Q: What does PBEsol give for O6 Pb2 Sn1 Ti1 [P4/mmm]?
A: The volume is 13 Å³/atom.

Q: What does MACE-MPA-0 (machine-learned potential) give for γ-CuTi-type ZrAg (remark: doubtful: it relaxed to a cell whose proportions differ from the given one's by over 8%)?
A: The volume is 20 Å³/atom.
Measurements on it find a volume of 19.85 Å³/atom (diffraction).

Q: What does LDA give for TaPbS2 [P63/mmc]?
A: The volume is 21 Å³/atom.

Task: estimate the PET-OMat-S (machine-learned potential) result for C1 Hf1 N1 Nb1 [P3m1].
Answer: volume 12 Å³/atom

Task: estimate the PET-OMat-S (machine-learned potential) result for δ-MoN [P6$_{3}$mc] ((0001) biaxial strain, ε = +1.6%).
Answer: volume 10 Å³/atom
Experiment gives unstrained MoN (P63mc) a volume of 10.01 Å³/atom (diffraction).

Task: estimate the MACE-MPA-0 (machine-learned potential) result for Hg2SeTe [P-4m2].
Answer: volume 34 Å³/atom

Task: estimate the PBEsol+D3(BJ) result for O1 Sn1 [Pmn2$_{1}$] (remark: doubtful: it relaxed to a cell whose proportions differ from the given one's by over 8%).
Answer: volume 16 Å³/atom
When O1 Sn1 (P4/nmm) is measured, the volume is 17.46 Å³/atom (diffraction).

Q: What does PBE give for ordered CuS$_{0.5}$Se$_{0.5}$ [P-6m2]?
A: The volume is 16 Å³/atom.

Q: What does PBEsol give for Ni3 Sn4 [C2/m] (under uniaxial strain of -1.5% in the [001] direction)?
A: The volume is 17 Å³/atom.
Measurements on unstrained Ni3 Sn4 (C2/m) find a volume of 17.86 Å³/atom (diffraction).

Q: What does r2SCAN+rVV10 give for Hg2WO4 [C2/c]?
A: The volume is 16 Å³/atom.

Task: estimate the SevenNet-l3i5 (machine-learned potential) result for Sn2GeSiO8 [P1].
Answer: volume 11 Å³/atom

Task: estimate the revPBE result for fluorite MgF$_{2}$ [Fm-3m].
Answer: volume 11 Å³/atom
In the lab, MgF2 (P42/mnm) shows a volume of 10.73 Å³/atom (diffraction).